Computed values

When In3GaP3As (space group Cm) is calculated with HISS, the average volume per atom is 24 Å3/atom.
We ran PET-OMat-S (machine-learned potential) on LaCo5Al2 (space group I4/mmm) and found that its average volume per atom is 13 Å3/atom.
When Ta4W (space group R-3m) is calculated with rMS-RPBEl, the average volume per atom is 17 Å3/atom.
When Sn4SeTe7 (space group Cm) is calculated with rev-vdW-DF2, the average volume per atom is 34 Å3/atom.
When CdAgBi (space group P63mc) is calculated with DFT (PBEsol), the average volume per atom is 25 Å3/atom.
When Sn2PbSi (space group P3m1) (at 4.5 GPa) is calculated with PET-MAD-S 1.6 (machine-learned potential), the average volume per atom is 30 Å3/atom.
We ran DFT (PBEsol) on Al3GaN3P (space group Cm) and found that its average volume per atom is 13 Å3/atom.
When MgTa3B8 (space group P6/mmm) is calculated with r2SCAN meta-GGA, the average volume per atom is 9 Å3/atom.
When WC-type ZrTe (-0.75% uniaxial deformation along [11-20]) is calculated with WC, the average volume per atom is 24 Å3/atom. Measurements on unstrained ZrTe (P-6m2) find a volume of 23.68 Å³/atom (diffraction).
We ran DFT-LDA on Zr6Ge2Al (space group P-62m) and found that its average volume per atom is 19 Å3/atom.
When CsCl-type SrTe (space group Pm-3m) is calculated with vdW-DF3-opt2, the average volume per atom is 33 Å3/atom.
When HfAg2 (space group P4/nmm) (at 5 GPa) is calculated with r²SCAN+SOC, the average volume per atom is 18 Å3/atom.